Calculated properties

In$_2$Cd in Fm$\bar{3}$m
functional: WC
calculated band gap: 0.00 eV

Ta2GeSi3 in P4mm
functional: PET-MAD-S 1.6 (machine-learned potential)
shear modulus (Hill average): 129.2 GPa
Young's modulus (Hill average): 302.3 GPa
elastic constant C11: 250.6 GPa
elastic constant C12: 104.0 GPa
elastic constant C13: 81.26 GPa
elastic constant C33: 349.6 GPa

InBN2 in P-4m2
functional: SevenNet-0 (machine-learned potential)
remark: without LO-TO splitting
highest zone-center phonon: 802 cm⁻¹

vacancy-ordered double perovskite Rb2PtCl6 in Fm-3m
functional: DFT-LDA
volume: 24.1 Å³ per atom
experimental value: volume 26.82 Å³/atom (diffraction)

InScN$_2$ in R3m
functional: rSCAN
calculated band gap: 1.65 eV

wurtzite SiGe in P6$_3$mc, (0001) in-plane biaxial strain of -2.4%, no out-of-plane cell relaxation
functional: SevenNet-0 (machine-learned potential)
energy relative to the unstrained cell: 14.61 meV/atom
mean in-plane stress, positive in tension: -4.723 GPa

titanium orthosilicate in Cmmm
functional: SevenNet-l3i5 (machine-learned potential)
lowest optical phonon at the zone centre (negative if imaginary): 143.9 cm⁻¹

NbHfCN in P3m1
functional: r2SCAN meta-GGA
volume: 11.5 Å³ per atom